DFT-r2SCAN run on Lu3InS (Pm-3m) finished: electronic density of states near the Fermi level (within about 0.2 eV) = 0.439 states/eV per atom, ħω_p (directional average) = 3.331 eV, directionally averaged resistivity–mean free path product = 22.75 10⁻¹⁶ Ω m²
PET-MAD-S 1.6 (machine-learned potential) run on tetragonal VTa₂Mo (P4/mmm, no. 123) finished: lowest Γ-point phonon frequency excluding acoustic modes (imaginary reported as negative) = 99.66 cm⁻¹
DFT-HSE06 run on tetragonal SrTi₂Pt₂ (I4/mmm, no. 139), cell parameters taken from SrZr₂Pt₂ finished: electronic density of states near the Fermi level (within about 0.2 eV) = 0.587 states/eV per atom
DFT-PBEsol run on orthorhombic HfTi₂V₆Mn₃ (Immm, no. 71) finished: electronic density of states near the Fermi level (within about 0.4 eV) = 1.031 states/eV per atom
DFT (LDA) run on trigonal NiCu₂Al₃ (P3̄m1, no. 164) finished: electronic density of states near the Fermi level (within about 0.2 eV) = 0.196 states/eV per atom
DFT-r2SCAN run on In3P2As (P63mc) finished: mass density = 5.000 g/cm³, average nearest-neighbour interatomic distance = 2.575 Å, a-axis length = 4.215 Å, c-axis length = 20.78 Å, average distance from the In site to its 4 nearest neighbors = 2.587 Å
r²SCAN+SOC run on tetragonal Pd₃PtAg₂Ga₂ (I4mm, no. 107) finished: formation energy = -0.44 eV/atom
optB88-vdW run on monoclinic PtS₆F₂ (C2/m, no. 12) finished: lowest Γ-point phonon frequency excluding acoustic modes (imaginary reported as negative) = 55.85 cm⁻¹
r²SCAN+rVV10 run on tetragonal Nb₂S (P4/nmm, no. 129), +3% [110] uniaxial strain, lateral dimensions fixed finished: theoretical energy gap = 0.00 eV
RPA@PBEsol run on cubic Fe₂Rh (Fd3̄m, no. 227) (remark: doubtful: it includes the strain energy of another functional's geometry) finished: formation energy = 0.09 eV/atom
DFT-HSE06 run on trigonal Fe₂AlSi₂ (P3̄m1, no. 164) (remark: without LO-TO splitting) finished: highest optical phonon frequency at Γ = 446 cm⁻¹
PBEsol+SOC run on cubic BaFeO₃ (Pm3̄m, no. 221), -2.25% biaxial strain in (001), no Poisson relaxation finished: magnetization M = 0.69 μ_B/atom; vs measured: unstrained BaFeO3 (cubic perovskite, Pm-3m): saturation moment per atom 0.7 μB (powder, in a saturating field, magnetisation)
SOGGA run on cubic Lu₃Zr (Pm3̄m, no. 221) finished: formation energy = 0.07 eV/atom
DFT-r2SCAN run on rhombohedral CuCrSe₂ (R3m, no. 160), 15 GPa finished: electronic density of states near the Fermi level (within about 0.2 eV) = 0.060 states/eV per atom, spin polarization around the Fermi energy = 76.45 %, largest on-site spin moment = 2.889 μB
r²SCAN+rVV10 run on orthorhombic Ni₅Sn (Cmmm, no. 65) finished: electronic density of states near the Fermi level (within about 0.2 eV) = 0.958 states/eV per atom, spin polarization around the Fermi energy = -59.77 %, largest on-site spin moment = 0.509 μB
DFT-PBEsol run on Ru2AgCu3 (Amm2), at 3 GPa finished: electronic density of states near the Fermi level (within about 0.2 eV) = 1.192 states/eV per atom